r2SCAN+rVV10 predicts that orthorhombic TaVIr2O8 [Immm] (+1% (001) biaxial strain) has a net spin moment of 0.0 μ_B/atom.
PBEsol predicts that monoclinic Sc2V2O7 [C2/m] has a net spin moment of 0.2 μ_B/atom.
r2SCAN+rVV10 gives monoclinic MoTlOCl4 [C2] (-0.75% (100) biaxial strain) a net spin moment of 0.1 μ_B/atom.
PBEsol+SOC gives RuTiAl [I4mm] (+6.75% shear strain between [110] and [001]) a net spin moment of 0.2 μ_B/atom.
HSE06 gives orthorhombic Fe3NiCo2 [Cmmm] (remark: doubtful: the cell isn't fully relaxed) a net spin moment of 2.4 μ_B/atom.
r2SCAN+rVV10 gives rhombohedral ScSbNi2O6 [R3] (-1% (11-20) biaxial strain) (remark: not the ground state) a net spin moment of 0.4 μ_B/atom.
LDA predicts that 1T-CrTe2 [P-3m1] has a net spin moment of 0.8 μ_B/atom. Measurements on it find a saturation moment per atom of 0.5667 μB.
LDA predicts that triclinic CsVSSe2 [P-1] has a net spin moment of 0.1 μ_B/atom.
PBEsol predicts that alpha-Sr2VO4 [I4/mmm] (+3% biaxial strain in the (001) plane, other dimensions held) has a net spin moment of 0.1 μ_B/atom.
r2SCAN+SOC gives cubic RhNiCu2 [Fm-3m] a net spin moment of 0.3 μ_B/atom.
mBEEF predicts that tetragonal LaMn2Si2 [I4/mmm] has a net spin moment of 1.5 μ_B/atom. When it is measured, the net moment is 0.688 μB/atom (give or take 0.08, the ferromagnetic component of a canted order, at 3 K, by neutron diffraction, on a powder).
r2SCAN+rVV10 gives rhombohedral Fe5W3 [R32] a net spin moment of 1.2 μ_B/atom.